Calculated properties

| compound | space group | system | functional | remark | result | experiment |
|---|---|---|---|---|---|---|
| β-N4Si3 | - | - | MS2 | - | atomic volume 10.4 Å³ per atom | volume = 10.39 Å³/atom (200 K, diffraction) |
| Al2CaMg2N4 | Cm | Ca(Mg)^0 (4-fold site), 27-atom supercell | LDA | - | calculated largest Eg near the Fermi energy 2.281 eV; calculated electronic gap between occupied and empty levels 2.281 eV | - |
| Al2Ca3Si2 | Immm | (010) slab, d_slab = 8.9 Å | CHGNet 0.3.0 (machine-learned potential) | - | surface energy σ 0.56 J/m² | - |
| HgMgS3Zn | C2 | Au(Hg), on 1 of 5 sublattice sites | GW (G0W0@r2SCAN) | - | calculated largest Eg near the Fermi energy 0.990 eV | - |
| B2CoLaRu | I-4m2 | - | PBEsol | - | lowest Γ-point phonon frequency excluding acoustic modes (imaginary reported as negative) 104.9 cm⁻¹ | - |
| BaCuSn | P63/mmc | Ni(Cu), on 1 of 8 sublattice sites | HSE06 | - | density of electronic states g(E) within roughly 0.4 eV on either side of the Fermi level 0.611 states/eV per atom | - |
| GaAl2N2P | P3m1 | (11-20) surface, 10.0 Å film | r2SCAN | - | ionization potential 4.66 eV | - |
| Cl3RhTe6 | R-3c | Te(i)^0, 40-atom supercell | r2SCAN+D3(BJ) | - | maximum atomic displacement in the host lattice 1.696 Å | - |
| HfZrIn2N4 | Imma | - | r2SCAN | - | average distance from Zr to its 6 nearest neighbors 2.320 Å | - |
| Ag2Al | P4/nmm | (101) slab, d_slab = 11.1 Å | EAM (force field) | - | surface energy σ 1.08 J/m² | - |
| Ba2BiFeO6 | Fm-3m | (110) slab, d_slab = 5.8 Å | HSE06 | not the ground state | largest local magnetic moment (spin contribution) 2.479 μ_B | - |
| Ag7Ba3Pd2 | C2/m | Vac(Pd)^0, 36-atom supercell | HSE06 | - | density of electronic states g(E) within roughly 0.4 eV on either side of the Fermi level 0.383 states/eV per atom | - |
| CoPdV2 | P4/mmm | (110) slab, d_slab = 3.7 Å | HSE12s | - | calculated band gap 0.00 eV | - |
| As5BrW3 | Cm | two solute atoms far from each other | HSE06 | doubtful: it includes the strain energy of another functional's geometry | pair binding energy (negative = bound) -0.451 eV | - |
| GeI2 | P63mc | Au substituting for Ge, 1 in 8 | LDA | doubtful | total spin moment ms of the cell 0.007 μ_B; largest local magnetic moment (spin contribution) 0.002 μ_B | - |
| Cl6ErNa3 | P21/c | (010) slab, d_slab = 3.6 Å | PBEsol | - | electron affinity χ 6.62 eV | - |
| NiS2 | - | (100) film, roughly 9 Å in thickness, outermost S sites occupied by Se | PBEsol | - | WF 4.89 eV | - |
| MgPb5SSe5 | P2/m | As(Se) (next to 6 Pb), on 1 of 10 sublattice sites | r2SCAN | - | calculated largest Eg near the Fermi energy 0.449 eV; calculated electronic gap between occupied and empty levels 0.000 eV | - |
| Fe2O6ScSn | R3 | Sb(Sn), on 1 of 4 sublattice sites | HSE06 | doubtful: it includes the strain energy of another functional's geometry | substitution energy 1.78 eV | - |
| As9Cs2Mg12Rb | Cmmm | - | LDA | doubtful: it includes the strain energy of another functional's geometry | E_mix (ref. CsMg4As3 and RbMg4As3, both P4/mmm) 0.636 meV atom⁻¹ | - |
| AlO4Sb | C2/m | - | HSE06 | - | calculated band gap 4.19 eV | - |
| O5PTa | P4/nmm | - | r2SCAN | - | a-axis lattice constant 6.451 Å; cell length c 3.996 Å; density 5.830 g/cm3; average nearest-neighbor distance 1.609 Å; average distance from Ta to its 6 nearest neighbors 1.989 Å | - |
| ordered In0.2Ga0.8P0.8Sb0.2 | Imm2 | - | HSE06 | - | a-axis lattice constant 3.992 Å; length of lattice vector b 20.23 Å; cell length c 5.654 Å; density 4.649 g/cm3; average nearest-neighbor distance 2.415 Å; min. internuclear distance 2.368 Å | - |
| ordered GaTe0.5S0.5 | C2/m | sheet, 1 ML | rVV10 | - | CBM effective mass 0.18 m₀ | - |
| Ir2Pt | - | (010) film, roughly 12 Å in thickness, outermost Ir sites occupied by Co | HSE06 | doubtful | WF 4.73 eV | - |
| YAu4Sn | P4/mmm | (110) surface, 10.3 Å film | PBEsol | - | WF 4.09 eV | - |
| Ag2GeSTe2 | Cmc21 | (100) slab, d_slab = 13.0 Å | PBEsol | - | ionization potential 4.91 eV | - |
| CdSe2Sn | P-1 | Vac(Sn)^0 (site 1 of 2), 24-atom supercell, referenced to the pure elements | rMS-RPBEl | doubtful: it includes the strain energy of another functional's geometry | formation energy 0.50 eV | - |
| CuMgSe4Zn2 | I-42m | (100) slab, d_slab = 14.0 Å | PBEsol | - | density of electronic states g(E) within roughly 0.2 eV on either side of the Fermi level 0.370 states/eV per atom | - |
| WVS3Se | P3m1 | neutral Se interstitial, 36-atom cell, from the pure elements | HSE06+D3(BJ) | doubtful: it includes the strain energy of another functional's geometry | formation energy 1.37 eV | - |
| Ni2PtF8 | C2/m | - | MACE-MPA-0 (machine-learned potential) | not the ground state | G_VRH 30.71 GPa; isotropic Young's modulus in the Voigt–Reuss–Hill (VRH) scheme 80.42 GPa; isotropic Poisson ratio (VRH) 0.309; longitudinal wave velocity of the polycrystalline aggregate 4.426 km/s; polycrystalline transverse sound velocity 2.327 km/s; θD from elastic constants 335.1 K | - |
| monoclinic LaO4Ta | P21/c | Cd(La), on 1 of 4 sublattice sites | r2SCAN | doubtful: the result may have an error that comes from the set-up or the analysis | mean dopant–neighbour distance over the 8 closest atoms 2.537 Å | - |